| Compound | Space group | System | experimental value | Functional | Result |
|---|---|---|---|---|---|
| tetragonal AlC₄PSi₂ | I4̄2m | - | - | r²SCAN, harmonic | lowest zone-center optical phonon frequency from r2SCAN (imaginary modes shown as negative) 364 1/cm; highest zone-centre mode frequency from r²SCAN, neglecting LO–TO splitting 876 1/cm; lowest cell-doubling phonon frequency (r2SCAN, negative if imaginary) 258 1/cm; most negative vibrational frequency with the r2SCAN meta-GGA (0 if all frequencies are real) 0 1/cm; maximum phonon frequency (r2SCAN) 972 1/cm; mean phonon wavenumber at the r²SCAN level 592 1/cm |
| orthorhombic Cl₄H₂SZn₄ | Cmc2₁ | - | - | r²SCAN, harmonic | lowest zone-center optical phonon frequency from r2SCAN (imaginary modes shown as negative) 25 1/cm; highest zone-centre mode frequency from r²SCAN, neglecting LO–TO splitting 1652 1/cm; lowest cell-doubling phonon frequency (r2SCAN, negative if imaginary) 18 1/cm; most negative vibrational frequency with the r2SCAN meta-GGA (0 if all frequencies are real) 0 1/cm; maximum phonon frequency (r2SCAN) 1655 1/cm; mean phonon wavenumber at the r²SCAN level 332 1/cm |
| tetragonal BeNi₂ | I4/mmm | - | - | r²SCAN, harmonic | lowest zone-center optical phonon frequency from r2SCAN (imaginary modes shown as negative) 198 1/cm; highest zone-centre mode frequency from r²SCAN, neglecting LO–TO splitting 524 1/cm; lowest cell-doubling phonon frequency (r2SCAN, negative if imaginary) 137 1/cm; most negative vibrational frequency with the r2SCAN meta-GGA (0 if all frequencies are real) 0 1/cm; maximum phonon frequency (r2SCAN) 527 1/cm; mean phonon wavenumber at the r²SCAN level 304 1/cm |
| rhombohedral silica | R32 | element: O | SiO2 (P42/mnm): highest zone-centre phonon 966.2 cm⁻¹ (Raman) | r²SCAN, harmonic | lowest zone-center optical phonon frequency from r2SCAN (imaginary modes shown as negative) 46 1/cm; highest zone-centre mode frequency from r²SCAN, neglecting LO–TO splitting 1164 1/cm; lowest cell-doubling phonon frequency (r2SCAN, negative if imaginary) 20 1/cm; most negative vibrational frequency with the r2SCAN meta-GGA (0 if all frequencies are real) 0 1/cm; maximum phonon frequency (r2SCAN) 1247 1/cm; mean phonon wavenumber at the r²SCAN level 569 1/cm |
| hexagonal Sr₂C₁₂HF | P6̄m2 | element: Sr | - | r²SCAN, harmonic | lowest zone-center optical phonon frequency from r2SCAN (imaginary modes shown as negative) 46 1/cm; highest zone-centre mode frequency from r²SCAN, neglecting LO–TO splitting 1428 1/cm; lowest cell-doubling phonon frequency (r2SCAN, negative if imaginary) 25 1/cm; most negative vibrational frequency with the r2SCAN meta-GGA (0 if all frequencies are real) 0 1/cm; maximum phonon frequency (r2SCAN) 1500 1/cm; mean phonon wavenumber at the r²SCAN level 734 1/cm |
| hexagonal P₂ReTa | P6̄m2 | - | - | r²SCAN, harmonic | lowest zone-center optical phonon frequency from r2SCAN (imaginary modes shown as negative) 141 1/cm; highest zone-centre mode frequency from r²SCAN, neglecting LO–TO splitting 415 1/cm; lowest cell-doubling phonon frequency (r2SCAN, negative if imaginary) 91 1/cm; most negative vibrational frequency with the r2SCAN meta-GGA (0 if all frequencies are real) 0 1/cm; maximum phonon frequency (r2SCAN) 437 1/cm; mean phonon wavenumber at the r²SCAN level 249 1/cm |
| rhombohedral Mg₅S₄Se | R3m | - | - | r²SCAN, harmonic | lowest zone-center optical phonon frequency from r2SCAN (imaginary modes shown as negative) 45 1/cm; highest zone-centre mode frequency from r²SCAN, neglecting LO–TO splitting 410 1/cm; lowest cell-doubling phonon frequency (r2SCAN, negative if imaginary) 25 1/cm; most negative vibrational frequency with the r2SCAN meta-GGA (0 if all frequencies are real) 0 1/cm; maximum phonon frequency (r2SCAN) 424 1/cm; mean phonon wavenumber at the r²SCAN level 237 1/cm |
| thiospinel CuTi2S4 | Fd-3m | element: Cu | - | r²SCAN, harmonic | lowest zone-center optical phonon frequency from r2SCAN (imaginary modes shown as negative) 117 1/cm; highest zone-centre mode frequency from r²SCAN, neglecting LO–TO splitting 404 1/cm; lowest cell-doubling phonon frequency (r2SCAN, negative if imaginary) 65 1/cm; most negative vibrational frequency with the r2SCAN meta-GGA (0 if all frequencies are real) 0 1/cm; maximum phonon frequency (r2SCAN) 412 1/cm; mean phonon wavenumber at the r²SCAN level 226 1/cm |
| cubic B₆Mg₃Ni₂₀ | Fm3̄m | - | - | r²SCAN, harmonic | lowest zone-center optical phonon frequency from r2SCAN (imaginary modes shown as negative) 128 1/cm; highest zone-centre mode frequency from r²SCAN, neglecting LO–TO splitting 552 1/cm; lowest cell-doubling phonon frequency (r2SCAN, negative if imaginary) 88 1/cm; most negative vibrational frequency with the r2SCAN meta-GGA (0 if all frequencies are real) 0 1/cm; maximum phonon frequency (r2SCAN) 557 1/cm; mean phonon wavenumber at the r²SCAN level 281 1/cm |
| Sc3Zr2N5 | C2/m | - | - | r²SCAN, harmonic | lowest zone-center optical phonon frequency from r2SCAN (imaginary modes shown as negative) 177 1/cm; highest zone-centre mode frequency from r²SCAN, neglecting LO–TO splitting 567 1/cm; lowest cell-doubling phonon frequency (r2SCAN, negative if imaginary) 120 1/cm; most negative vibrational frequency with the r2SCAN meta-GGA (0 if all frequencies are real) 0 1/cm; maximum phonon frequency (r2SCAN) 599 1/cm; mean phonon wavenumber at the r²SCAN level 367 1/cm |
| rhombohedral lanthanum aluminate | - | - | - | r²SCAN, harmonic | lowest zone-center optical phonon frequency from r2SCAN (imaginary modes shown as negative) 33 1/cm; highest zone-centre mode frequency from r²SCAN, neglecting LO–TO splitting 767 1/cm; lowest cell-doubling phonon frequency (r2SCAN, negative if imaginary) 88 1/cm; most negative vibrational frequency with the r2SCAN meta-GGA (0 if all frequencies are real) 0 1/cm; maximum phonon frequency (r2SCAN) 767 1/cm; mean phonon wavenumber at the r²SCAN level 374 1/cm |
| cubic Pd₃Se₄U | Pm3̄n | - | - | r²SCAN, harmonic | lowest zone-center optical phonon frequency from r2SCAN (imaginary modes shown as negative) -17 1/cm; highest zone-centre mode frequency from r²SCAN, neglecting LO–TO splitting 244 1/cm; lowest cell-doubling phonon frequency (r2SCAN, negative if imaginary) 30 1/cm; most negative vibrational frequency with the r2SCAN meta-GGA (0 if all frequencies are real) -17 1/cm; maximum phonon frequency (r2SCAN) 244 1/cm |
| monoclinic lithium metasilicate | C2/m | - | - | r²SCAN, harmonic | lowest zone-center optical phonon frequency from r2SCAN (imaginary modes shown as negative) 201 1/cm; highest zone-centre mode frequency from r²SCAN, neglecting LO–TO splitting 820 1/cm; lowest cell-doubling phonon frequency (r2SCAN, negative if imaginary) 115 1/cm; most negative vibrational frequency with the r2SCAN meta-GGA (0 if all frequencies are real) 0 1/cm; maximum phonon frequency (r2SCAN) 953 1/cm; mean phonon wavenumber at the r²SCAN level 493 1/cm |
| monoclinic Li₂Ni₉O₁₆Si₃ | Cm | - | - | harmonic phonons (r²SCAN, with PBEsol+U's Born charges) | lowest zone-center optical phonon frequency from r2SCAN (imaginary modes shown as negative) 69 1/cm; highest zone-centre mode frequency from r²SCAN, neglecting LO–TO splitting 966 1/cm; lowest cell-doubling phonon frequency (r2SCAN, negative if imaginary) 35 1/cm; most negative vibrational frequency with the r2SCAN meta-GGA (0 if all frequencies are real) 0 1/cm; maximum phonon frequency (r2SCAN) 981 1/cm; mean phonon wavenumber at the r²SCAN level 405 1/cm |
| tetragonal MgS₂Zn | P4̄m2 | - | - | r²SCAN, harmonic | lowest zone-center optical phonon frequency from r2SCAN (imaginary modes shown as negative) 109 1/cm; highest zone-centre mode frequency from r²SCAN, neglecting LO–TO splitting 351 1/cm; lowest cell-doubling phonon frequency (r2SCAN, negative if imaginary) 67 1/cm; most negative vibrational frequency with the r2SCAN meta-GGA (0 if all frequencies are real) 0 1/cm; maximum phonon frequency (r2SCAN) 424 1/cm; mean phonon wavenumber at the r²SCAN level 231 1/cm |
| tetragonal BaPd₅Sb₄ | I4̄ | element: Ba | - | r²SCAN, harmonic | lowest zone-center optical phonon frequency from r2SCAN (imaginary modes shown as negative) 34 1/cm; highest zone-centre mode frequency from r²SCAN, neglecting LO–TO splitting 212 1/cm; lowest cell-doubling phonon frequency (r2SCAN, negative if imaginary) 18 1/cm; most negative vibrational frequency with the r2SCAN meta-GGA (0 if all frequencies are real) 0 1/cm; maximum phonon frequency (r2SCAN) 219 1/cm; mean phonon wavenumber at the r²SCAN level 119 1/cm |
| tetragonal Cr₃F₆Li₈Si₆ | I4/mmm | - | - | r²SCAN, harmonic | lowest zone-center optical phonon frequency from r2SCAN (imaginary modes shown as negative) 53 1/cm; highest zone-centre mode frequency from r²SCAN, neglecting LO–TO splitting 660 1/cm; lowest cell-doubling phonon frequency (r2SCAN, negative if imaginary) -111 1/cm; most negative vibrational frequency with the r2SCAN meta-GGA (0 if all frequencies are real) -111 1/cm; maximum phonon frequency (r2SCAN) 660 1/cm |
| monoclinic Ba₂Ga₅LiMg₂N₈ | P2/m | - | - | r²SCAN, harmonic | lowest zone-center optical phonon frequency from r2SCAN (imaginary modes shown as negative) 53 1/cm; highest zone-centre mode frequency from r²SCAN, neglecting LO–TO splitting 780 1/cm; lowest cell-doubling phonon frequency (r2SCAN, negative if imaginary) 29 1/cm; most negative vibrational frequency with the r2SCAN meta-GGA (0 if all frequencies are real) 0 1/cm; maximum phonon frequency (r2SCAN) 802 1/cm; mean phonon wavenumber at the r²SCAN level 350 1/cm |
| orthorhombic BaO₅PdTb₂ | Pnma | element: Ba | - | r²SCAN, harmonic | lowest zone-center optical phonon frequency from r2SCAN (imaginary modes shown as negative) 44 1/cm; highest zone-centre mode frequency from r²SCAN, neglecting LO–TO splitting 652 1/cm; lowest cell-doubling phonon frequency (r2SCAN, negative if imaginary) 34 1/cm; most negative vibrational frequency with the r2SCAN meta-GGA (0 if all frequencies are real) 0 1/cm; maximum phonon frequency (r2SCAN) 661 1/cm; mean phonon wavenumber at the r²SCAN level 278 1/cm |
| trigonal Nb₂CH | P3m1 | - | - | r²SCAN, harmonic | lowest zone-center optical phonon frequency from r2SCAN (imaginary modes shown as negative) 181 1/cm; highest zone-centre mode frequency from r²SCAN, neglecting LO–TO splitting 1533 1/cm; lowest cell-doubling phonon frequency (r2SCAN, negative if imaginary) 71 1/cm; most negative vibrational frequency with the r2SCAN meta-GGA (0 if all frequencies are real) 0 1/cm; maximum phonon frequency (r2SCAN) 1542 1/cm; mean phonon wavenumber at the r²SCAN level 564 1/cm |
| zinc-blende beryllium telluride | - | - | BeTe (F-43m): highest zone-centre phonon 461 cm⁻¹ (film, Raman scattering) | r²SCAN, harmonic | lowest zone-center optical phonon frequency from r2SCAN (imaginary modes shown as negative) 455 1/cm; highest zone-centre mode frequency from r²SCAN, neglecting LO–TO splitting 455 1/cm; lowest cell-doubling phonon frequency (r2SCAN, negative if imaginary) 72 1/cm; most negative vibrational frequency with the r2SCAN meta-GGA (0 if all frequencies are real) 0 1/cm; maximum phonon frequency (r2SCAN) 537 1/cm; mean phonon wavenumber at the r²SCAN level 280 1/cm |
| triclinic O₁₆Sr₂Zr₇ | P1̄ | - | - | r²SCAN, harmonic | lowest zone-center optical phonon frequency from r2SCAN (imaginary modes shown as negative) 70 1/cm; highest zone-centre mode frequency from r²SCAN, neglecting LO–TO splitting 745 1/cm; lowest cell-doubling phonon frequency (r2SCAN, negative if imaginary) -29 1/cm; most negative vibrational frequency with the r2SCAN meta-GGA (0 if all frequencies are real) -29 1/cm; maximum phonon frequency (r2SCAN) 757 1/cm |
| rhombohedral Ru₂Ta₃ | R3̄m | - | - | r²SCAN, harmonic | lowest zone-center optical phonon frequency from r2SCAN (imaginary modes shown as negative) 81 1/cm; highest zone-centre mode frequency from r²SCAN, neglecting LO–TO splitting 207 1/cm; lowest cell-doubling phonon frequency (r2SCAN, negative if imaginary) 43 1/cm; most negative vibrational frequency with the r2SCAN meta-GGA (0 if all frequencies are real) 0 1/cm; maximum phonon frequency (r2SCAN) 212 1/cm; mean phonon wavenumber at the r²SCAN level 146 1/cm |
| CsSnBi | Pnma | - | - | r²SCAN, harmonic | lowest zone-center optical phonon frequency from r2SCAN (imaginary modes shown as negative) 13 1/cm; highest zone-centre mode frequency from r²SCAN, neglecting LO–TO splitting 184 1/cm; lowest cell-doubling phonon frequency (r2SCAN, negative if imaginary) 8 1/cm; most negative vibrational frequency with the r2SCAN meta-GGA (0 if all frequencies are real) 0 1/cm; maximum phonon frequency (r2SCAN) 184 1/cm; mean phonon wavenumber at the r²SCAN level 68 1/cm |
| hexagonal Al₉InNi₆Tb₂ | P6/mmm | element: In | - | r²SCAN, harmonic | lowest zone-center optical phonon frequency from r2SCAN (imaginary modes shown as negative) 74 1/cm; highest zone-centre mode frequency from r²SCAN, neglecting LO–TO splitting 386 1/cm; lowest cell-doubling phonon frequency (r2SCAN, negative if imaginary) 66 1/cm; most negative vibrational frequency with the r2SCAN meta-GGA (0 if all frequencies are real) 0 1/cm; maximum phonon frequency (r2SCAN) 404 1/cm; mean phonon wavenumber at the r²SCAN level 223 1/cm |
| monoclinic AsO₅Ta | C2 | - | - | r²SCAN, harmonic | lowest zone-center optical phonon frequency from r2SCAN (imaginary modes shown as negative) 130 1/cm; highest zone-centre mode frequency from r²SCAN, neglecting LO–TO splitting 981 1/cm; lowest cell-doubling phonon frequency (r2SCAN, negative if imaginary) 68 1/cm; most negative vibrational frequency with the r2SCAN meta-GGA (0 if all frequencies are real) 0 1/cm; maximum phonon frequency (r2SCAN) 1017 1/cm; mean phonon wavenumber at the r²SCAN level 413 1/cm |
| SrTi(BO3)2 | R-3 | - | - | r²SCAN, harmonic | lowest zone-center optical phonon frequency from r2SCAN (imaginary modes shown as negative) 126 1/cm; highest zone-centre mode frequency from r²SCAN, neglecting LO–TO splitting 1230 1/cm; lowest cell-doubling phonon frequency (r2SCAN, negative if imaginary) 54 1/cm; most negative vibrational frequency with the r2SCAN meta-GGA (0 if all frequencies are real) 0 1/cm; maximum phonon frequency (r2SCAN) 1401 1/cm; mean phonon wavenumber at the r²SCAN level 517 1/cm |
| Pb | P63/mmc | - | - | r²SCAN, harmonic | lowest zone-center optical phonon frequency from r2SCAN (imaginary modes shown as negative) 18 1/cm; highest zone-centre mode frequency from r²SCAN, neglecting LO–TO splitting 57 1/cm; lowest cell-doubling phonon frequency (r2SCAN, negative if imaginary) 10 1/cm; most negative vibrational frequency with the r2SCAN meta-GGA (0 if all frequencies are real) 0 1/cm; maximum phonon frequency (r2SCAN) 64 1/cm; mean phonon wavenumber at the r²SCAN level 42 1/cm |
| orthorhombic Ca₃Co₂O₇ | Cmc2₁ | - | - | harmonic phonons (r²SCAN, with PBEsol+U's Born charges) | lowest zone-center optical phonon frequency from r2SCAN (imaginary modes shown as negative) 123 1/cm; highest zone-centre mode frequency from r²SCAN, neglecting LO–TO splitting 694 1/cm; lowest cell-doubling phonon frequency (r2SCAN, negative if imaginary) 64 1/cm; most negative vibrational frequency with the r2SCAN meta-GGA (0 if all frequencies are real) 0 1/cm; maximum phonon frequency (r2SCAN) 694 1/cm; mean phonon wavenumber at the r²SCAN level 342 1/cm |
| CaGaC3 | R-3m | - | - | r²SCAN, harmonic | lowest zone-center optical phonon frequency from r2SCAN (imaginary modes shown as negative) 70 1/cm; highest zone-centre mode frequency from r²SCAN, neglecting LO–TO splitting 1469 1/cm; lowest cell-doubling phonon frequency (r2SCAN, negative if imaginary) 41 1/cm; most negative vibrational frequency with the r2SCAN meta-GGA (0 if all frequencies are real) 0 1/cm; maximum phonon frequency (r2SCAN) 1485 1/cm; mean phonon wavenumber at the r²SCAN level 586 1/cm |
| Cs2LiScF6 | Fm-3m | element: Li | - | r²SCAN, harmonic | lowest zone-center optical phonon frequency from r2SCAN (imaginary modes shown as negative) -20 1/cm; highest zone-centre mode frequency from r²SCAN, neglecting LO–TO splitting 459 1/cm; lowest cell-doubling phonon frequency (r2SCAN, negative if imaginary) -100 1/cm; most negative vibrational frequency with the r2SCAN meta-GGA (0 if all frequencies are real) -100 1/cm; maximum phonon frequency (r2SCAN) 497 1/cm |
| orthorhombic silver | Cmcm | - | - | r²SCAN, harmonic | lowest zone-center optical phonon frequency from r2SCAN (imaginary modes shown as negative) 21 1/cm; highest zone-centre mode frequency from r²SCAN, neglecting LO–TO splitting 183 1/cm; lowest cell-doubling phonon frequency (r2SCAN, negative if imaginary) 13 1/cm; most negative vibrational frequency with the r2SCAN meta-GGA (0 if all frequencies are real) 0 1/cm; maximum phonon frequency (r2SCAN) 183 1/cm; mean phonon wavenumber at the r²SCAN level 104 1/cm |